Simulation summary

[r2SCANh] HfZrO₄ (Pmn2₁) (remark: doubtful: it includes the strain energy of another functional's geometry): energy of mixing from HfO2 and ZrO2 in the Pnma structure = 1.371 meV/atom
[r2SCAN0] SrBi₂ZrO₆ (R3), neutral Bi-on-Sr antisite, supercell size: 40 atoms: theoretical gap between filled and empty levels = 2.537 eV, net spin moment of the cell = 1 μB, largest spin moment on one atom = 0.204 μB
[r²SCAN] W₃Si₅C₈ (Pm), neutral C vacancy defect (site 6 of 8), vs. pure elements, 64 atoms/cell: formation energy = 2.36 eV
[r²SCAN] CaSc4Zn5 (P4/mmm), (101) surface, 9.9 Å film: density of states within about 0.2 eV of the Fermi level = 0.916 states/eV per atom
[r2SCAN+D3(BJ)] zinc-blende MgSe (F-43m), Mo substituting for Mg, 1 in 27: net spin moment of the cell = 4 μB, largest spin moment on one atom = 2.913 μB
[PBEsol] Zr₃MoRu₂Si₃ (Amm2): formation energy = -0.92 eV per atom
[r2SCAN+SOC] Mg₆In₂Ga (P6̄2m) (remark: doubtful: it includes the strain energy of another functional's geometry): formation energy = -0.14 eV per atom
[r²SCAN] Pt2OCl2 (I41/amd): density = 7.599 g/cm³, mean distance to the nearest neighbour = 2.151 Å, lattice constant a = 6.524 Å, lattice constant c = 9.797 Å, mean distance from Pt to its 2 nearest neighbours = 2.040 Å
[PBEsol+DMFT] RuFe2Al3 (P4/mmm), (110) surface, 6.2 Å film: theoretical band gap = 0.00 eV
[HSE06] Ru₃Ir (P6̄m2) (remark: doubtful: it includes the strain energy of another functional's geometry): formation energy = -0.02 eV per atom
[HLE17] epsilon-FeSi, Ti substituting for Fe, Ti doping level: 25%: theoretical gap between filled and empty levels = 0.000 eV
[N12] (112̄0) TaNbC₂ surface (R3m), t_film = 7.7 Å: work function = 3.64 eV
[PBEsol] Sr2Zn4In3Ge (C222), Pb substituting for In (4-fold site), 1 in 9: density of states within about 0.4 eV of the Fermi level = 0.369 states/eV per atom
[HSE06] MgAgP (F-43m), (110) surface, 4.3 Å film: theoretical band gap = 1.14 eV
[PET-OMat-S (machine-learned potential)] Fe₂Ir₅Ni₂ (C2/m) (remark: not the ground state): lowest optical phonon at the zone centre (negative if imaginary) = 92.14 cm⁻¹
[RPA@r2SCAN] Be3CuS4 (P-43m): energy of mixing from BeS and CuS in the F-43m structure = 95.40 meV/atom
[MVS] CuV2O6 (P-1): largest spin moment on one atom = 0.614 μB [measured: ordered moment 0.72 μB (for Cu, assuming one of two possible magnetic structures, extrapolated to 0 K, by neutron diffraction, on a powder)]
[PBEsol] Ti2Ge (I4/mmm), Sn substituting for Ge, 1 in 10: density of states within about 0.4 eV of the Fermi level = 0.921 states/eV per atom
[DD-RSH-CAM] Sr₄P₂ClBr (P2/m), neutral Li interstitial, supercell size: 32 atoms (remark: doubtful): net spin moment of the cell = 0.000 μB, largest spin moment on one atom = 0.000 μB
[r²SCAN] Sr₂Rh₅Ge₄ (Fmmm), Sn substituting for Ge, 1/12 substitution: lattice constant a = 5.804 Å, lattice constant b = 10.11 Å, lattice constant c = 14.35 Å, mean distance from the doped site to its 5 nearest neighbours = 2.635 Å, change in volume per atom = 1.241 %
[PBEsol] Y₃Zn₂Si₄ (C2/m), neutral Zn-on-Si antisite (next to 1 Si and 2 Zn), vs. pure elements, 27 atoms/cell: formation energy = 0.78 eV
[rMS-RPBEl] Sr₄AuGa (P4/mmm) (remark: doubtful: it includes the strain energy of another functional's geometry): formation energy = -0.33 eV per atom
[PBEsol] LaNiSb (P6₃/mmc): formation energy = -0.88 eV per atom
[PBEsol+DMFT] Ta₆MnFeIr₈ (Immm): largest lasting moment of a d shell in the paramagnet = 1.765 μB, largest instantaneous moment of a d shell = 2.561 μB